Within r2SCAN+rVV10, the RbLaPt4 (100) surface in F-43m is found to have a work function φ of 2.28 eV. Within HSE, Nd3YTi4O14 in R-3m (remark: 4f levels left out) is found to have a computed direct gap Eg^dir of 4.48 eV. Sr4CdRe2O12 in P-1 was studied in r²SCAN, where its net spin moment equals 0.00 μ_B/atom. Within r2SCAN+rVV10, Ti4Sb2H in I4/mmm is found to have a mass density of 6.40 g/cc, a decomposition energy (negative if stable) of -36 meV/atom, a cohesive energy (E_coh) of 4.55 eV atom⁻¹ and a Fermi-level density of states of 0.50 per eV per atom. antiperovskite Fe3SnC in Pm-3m was studied in r²SCAN, where its volume per atom equals 12.1 Å³ per atom. HfO2: monoclinic HfO2 with 2 C and 1 N added, and 1 O removed, in charge state +1, structure 159c12 was studied in our DFT code (PBEsol), where its energy referenced to the starting point equals 0.42 eV. Within r²SCAN, Pd13Tl3 in Im-3m is found to have a mass density of 12.86 g/cc, a decomposition energy (negative if stable) of 22 meV/atom, a cohesive energy (E_coh) of 3.89 eV atom⁻¹ and a Fermi-level density of states of 0.86 per eV per atom. the OsPtSi (212) surface in Pnma was studied in r²SCAN, where its surface energy per unit area equals 2.15 J m-2. HfAu in P4/nmm was studied in GGA-PBE, where its formation enthalpy equals -0.55 eV atom⁻¹. HfAgGa in P-6m2 was studied in r²SCAN, where its net spin moment equals 0.00 μ_B/atom. Within r²SCAN, the Ti2AlN (20-23) surface in P63/mmc is found to have a surface energy per unit area of 2.20 J m-2. Ca3Pd13Sb2 in P4/mmm was studied in r²SCAN, where its formation enthalpy equals -0.54 eV atom⁻¹. Within r²SCAN, antiperovskite Li3OBr in Pm-3m is found to have a hole self-trapping energy of 0.58 eV and a separation between the STH level and the top of the valence band of 1.76 eV. 1.4 µm of GaIn3P4, doped to 2.2e16 cm⁻³ was studied in VASP (PBE), where its reverse breakdown voltage VBR equals 48.7 V, its log10 of the tunneling current density at breakdown equals 0.353 A/cm², its impact-ionization threshold energy of electrons Eth,e equals 2.72 eV, its electron drift velocity under breakdown conditions equals 0.576 10⁷ cm/s and its electric field F at αh = 10⁴ cm⁻¹ equals 0.387 MV/cm. Within r2SCAN+rVV10, hydroxymagnesium bromide in Pnma is found to have a formation enthalpy of -1.87 eV atom⁻¹. The (111) surface of CaOs2B2 in Fddd was studied in RPBE (remark: on (111), nearest to B and Os), where its RPBE activation energy for N2 dissociation from the gas phase equals 0.46 eV, its activation barrier Ea for N2(ads) dissociation calculated with the RPBE functional equals 1.66 eV, its RPBE energy of the N2 dissociation transition state relative to the gas-phase molecule and clean surface equals 0.46 eV and its RPBE dissociative adsorption energy of N2 (adjacent fragments) equals -1.19 eV. Within r²SCAN, HfZrGa3Bi in Cmcm is found to have a formation enthalpy of -0.48 eV atom⁻¹. MgMo4B4 in Pmmn was studied in r2SCAN+rVV10, where its mass density equals 7.39 g/cc, its decomposition energy (negative if stable) equals 33 meV/atom, its cohesive energy (E_coh) equals 6.11 eV atom⁻¹ and its Fermi-level density of states equals 0.34 per eV per atom. Within RPBE, LuRe2BC in Cmcm (compare: mixture) is found to have a bandgap computed using the RPBE functional of 0.00 eV. In experiments on LaH2 (Fm-3m), the volume is 15.17 Å³/atom (diffraction). fluorite-type lanthanum dihydride was studied in r2SCAN+rVV10, where its volume per atom equals 15.0 Å³ per atom. Pb4SF6 in P-43m was studied in r²SCAN, where its formation enthalpy equals -2.12 eV atom⁻¹. Within vdW-DF3-opt2, MgAl2Te4 in R-3m is found to have a volume per atom of 31.0 Å³ per atom. Within r²SCAN, ordered Ir2In1.5Ga0.5B in C2 is found to have a mass density of 12.99 g/cc, a cohesive energy (E_coh) of 5.37 eV atom⁻¹ and a Fermi-level density of states of 0.306 per eV per atom. Ge, doped with 10^19.95 cm⁻³ Ga, grown at 800 °C was studied in VASP (PBEsol with hybrid band edges) (remark: in holes, at the solubility limit), where its base-10 logarithm of the doping limit per cm³ equals 20.58. Within r2SCAN+rVV10, the ZrIn3 (101) surface in I4/mmm is found to have a surface energy per unit area of 1.30 J m-2. Within r2SCAN+rVV10, CdBrCl in Pna21 is found to have a mass density of 4.81 g/cc, a decomposition energy (negative if stable) of 40 meV/atom and a cohesive energy (E_coh) of 2.57 eV atom⁻¹. CdCo2O4 in Fd-3m was studied in r²SCAN, where its volume per atom equals 10.4 Å³ per atom. Within r²SCAN, Cs3TlV2O6F2 in P21/m is found to have a volume per atom of 21.2 Å³ per atom. Within r²SCAN, AlN: AlN with 1 Ge, 1 O and 1 H added, and 1 Al and 2 N removed, structure ec6509 is found to have an energy referenced to the starting point of -3.41 eV. the Ni7B2 (100) surface in C2/c was studied in RPBE, where its C adsorption energy (RPBE) equals 1.01 eV, its O adsorption energy (RPBE) equals -0.32 eV and its difference in energy of adsorption (C minus O) at the GGA-RPBE level equals 1.33 eV. CuBe2GaTe4 in I-42m was studied in HSE06+D3, where its volume per atom equals 23.7 Å³ per atom. Sc2CBr2 in R-3m was studied in optB86b-vdW, where its computed offset of the lowest direct gap above the band gap Eg in a free-standing single layer equals 0.44 eV, its IP of the freestanding monolayer equals 5.70 eV, its vacuum level difference across the freestanding monolayer equals 0.00 eV, its computed band gap shift of the free-standing single layer relative to the bulk equals 0.04 eV and its areal magnetization of an isolated monolayer equals 0 μB per nm².